K3SbS4 (space group Cmc21) by RPBE → top Γ-point phonon frequency ν_max with the long-range dipole-dipole (LO-TO) correction 367 cm⁻¹
GaN by r²SCAN-L → cell length a 3.199 Å, unit-cell edge length c 5.214 Å [measured: a = 3.18, c = 5.166 Å (300 K)]
Mo5Ge3 (space group P63/mcm) by r²SCAN → E_f 0.01 eV/atom
CsCdInTe3 (space group C2/c) by GGA-PBE → average volume per atom 42.5 Å³/atom [measured: volume = 39.58 Å³/atom (293 K, diffraction)]
BiMg2VO6 (space group Pnma) by r²SCAN+rVV10, corrected for spin-orbit coupling → E_f -2.48 eV/atom
V2CAs (space group P63/mmc) by SCAN → cell length a 3.091 Å, unit-cell edge length c 11.258 Å [measured: a = 3.11, c = 11.3 Å (MAX phase)]
Na2In2SiS6 (space group Cc), on the r2SCAN structure by G0W0@r²SCAN → calculated electronic band gap 4.20 eV [measured: band gap = 3.27 eV (monoclinic)]
cubic SrF2 (space group Fm-3m), on the r2SCAN structure by r²SCANh → calculated electronic band gap 8.61 eV
UO (space group Fm-3m) by HSEsol → cell length a 4.839 Å [measured: a = 4.92 Å (NaCl type, 298 K)]
Mg10Si3O14(OH)4 (space group Pnn2) by PBEsol, Reuss's bound at 300 K, on the crystal relaxed again in that → compression modulus 136 GPa [measured: Mg10Si3O14(OH)4 (superhydrous phase B, Pnnm): bulk modulus = 142.6 GPa (quartz pressure standard, diamond anvil cell)]
DyAs (space group Fm-3m) by PBE+D3 → cell length a 5.743 Å [measured: a = 5.79 Å (NaCl type, 298 K)]
α-quartz GeO2 by MS2 → average volume per atom 13.6 Å³/atom [measured: volume = 13.53 Å³/atom (diffraction)]